PET-OMAD-S (machine-learned potential) run on HfMoN2 [P-6m2] finished: bulk elastic modulus = 289 GPa
GGA-PBE run on (112̄0) rhombohedral lanthanum yttrium nitride LaY₄N₅ surface [No. 166], slab thickness = 7.0 Å finished: ionization energy = 2.74 eV
GGA-PBE run on hexagonal close-packed platinum finished: average volume per atom = 15.7 A^3/atom; vs expt.: Pt (Fm-3m): volume 15.08 Å³/atom (diffraction)
GGA-PBEsol run on monoclinic GeSi₃O₈ [No. 5], neutral Si vacancy defect (site 2 of 2), 24 atoms per supercell finished: average outward relaxation of the first-neighbor shell around the defect = -0.219 Å, largest displacement of a host atom = 0.521 Å
HSE06@PBE run on (010) monoclinic YInB₂N₄ surface [No. 8], slab thickness = 7.2 Å finished: calculated energy band gap = 2.19 eV
r2SCAN meta-GGA run on trigonal strontium bismuth oxide SrBi₂O₆ [No. 162], N substituting for O, 1/18 substitution (remark: doubtful: it includes the strain energy of another functional's geometry) finished: energy of substitution = 4.42 eV
GGA-PBEsol run on trigonal SnSi₂Ge₃ [No. 156] finished: C44 = 39.84 GPa
GGA-PBEsol run on intermetallic PtCdPb, slab cut parallel to the (110) plane, about 9 Å thick, with mercury in place of the outermost cadmium finished: mean nearest-neighbour (NN) spacing = 2.768 Å, geometric thickness (center to center of the outermost atoms) = 7.137 Å, shortest interatomic distance between a substituted site and the remainder of the film = 2.809 Å
SevenNet-l3i5 (machine-learned potential) run on InAlN2 [Pmn21], neutral Al-on-In antisite, 32-atom cell, from the pure elements finished: formation energy E_f = -2.96 eV
GGA-PBE run on Al4SbAs3 [P-43m] finished: harmonic mean of the directional hole effective masses = 0.190 mₑ, E_mix (ref. AlAs and AlSb, both F4̄3m) = 27.11 meV per atom
GGA-PBEsol run on MgZnSn4O10 [Amm2], N substituting for O (next to 3 Sn and 1 Zn), 5% N finished: net μ_spin per cell = 0.999 μ_B, maximum site-projected spin moment = 0.353 μ_B
GGA-PBEsol run on rhombohedral NaLiN₂O₆ [No. 148] (remark: doubtful: it includes the strain energy of another functional's geometry) finished: E_mix (ref. NaNO₃ and LiNO₃, both R3̄c) = 1.081 meV per atom